Calculated properties

Sc3Ga2Al3N8 in Pm
functional: AM05
theoretical smallest direct gap: 2.771 eV

zinc-blende CdTe in F-43m
functional: PBEsol
volume: 34.4 Å³/atom
measured: volume 34.01 Å³/atom (diffraction)

Pt₄AuCuSn₂ in No. 38
functional: PBEsol
density of states within about 0.2 eV of the Fermi level: 0.360 states/eV per atom

Sr2SnZrO6 in Pmm2
functional: PBEsol
energy of formation: -2.85 eV/atom

Zn₆SeTe₅ in No. 156
functional: Stillinger-Weber (force field)
volume: 27.4 Å³/atom

Sr₃IrFeO₆ in No. 167
functional: r2SCAN
net moment: 0.00 μB/atom

InTe in No. 225, at 0.5 GPa
functional: r²SCAN+D3(BJ)
density of states within about 0.2 eV of the Fermi level: 0.453 states/eV per atom
mean Fermi velocity: 10.00 10⁵ m/s

Ta₂VMoP₄ in No. 6
functional: PBEsol
remark: doubtful: it includes the strain energy of another functional's geometry
energy of formation: -0.82 eV/atom

BaCu₂Se₂ in No. 139
functional: PBE
energy of formation: -0.85 eV/atom

Al₂NP in No. 156, +1% biaxial strain in the (0001) plane
functional: AM05
volume: 15.2 Å³/atom

CoPtNi₂Si₄ in No. 11, +0.8% biaxial strain in the (001) plane
functional: GFN1-xTB (tight binding)
remark: doubtful: it relaxed to a cell whose proportions differ from the given one's by over 8%
energy relative to the unstrained cell: 0.912 meV/atom
mean in-plane stress, positive in tension: 1.292 GPa

HgZnTe₂ in No. 156
functional: PET-OMAD-S (machine-learned potential)
energy of formation: -0.25 eV/atom

SnSi₇ in No. 215, +1% biaxial strain in the (001) plane
functional: GFN1-xTB (tight binding)
lowest optical phonon at the zone centre (negative if imaginary): 75.23 cm⁻¹

RuNi₂Cu₂ in No. 12, +3% biaxial strain in the (100) plane, other dimensions held
functional: CHGNet 0.3.0 (machine-learned potential)
energy relative to the unstrained cell: 24.85 meV/atom
mean in-plane stress, positive in tension: 9.806 GPa

GeSSe in P3m1
functional: PET-MAD-S 1.6+D3(BJ) (machine-learned potential)
volume: 21.1 Å³/atom

BaSrHfPbO₆ in No. 25
functional: PBEsol
lowest optical phonon at the zone centre (negative if imaginary): -117.3 cm⁻¹

AgTlGe2O6 in R-3
functional: PBEsol
density: 6.535 g/cm³
mean distance to the nearest neighbour: 2.019 Å
lattice constant a: 5.240 Å
lattice constant c: 17.74 Å
mean distance from the Tl site to its 6 nearest neighbours: 2.244 Å

KBiZrTiO₆ in No. 8
functional: MACE-MPA-0 (machine-learned potential)
energy of formation: -2.61 eV/atom

BiScO₃ in No. 25
functional: r²SCAN+rVV10
theoretical smallest direct gap: 1.357 eV

BaWO₃ in No. 221
functional: PET-MAD-S 1.6 (machine-learned potential)
volume: 13.2 Å³/atom

Janus SnSSe, +1% biaxial strain in the (0001) plane, other dimensions held
functional: PBE+D3(BJ)
hole mass (harmonic mean over directions): 0.678 m_e
energy relative to the unstrained cell: 2.028 meV/atom
mean in-plane stress, positive in tension: 1.376 GPa

dhcp Al
functional: r²SCAN+D3(BJ)
remark: doubtful
mean Fermi velocity: 13.59 10⁵ m/s

PbBiO2Cl in Cmcm, -2% biaxial strain in the (100) plane
functional: PBEsol
remark: without LO-TO splitting
top optical phonon: 538 cm-1

VN in No. 186
functional: revPBE
volume: 10.9 Å³/atom
measured: VN (Fm-3m): volume 8.77 Å³/atom (diffraction)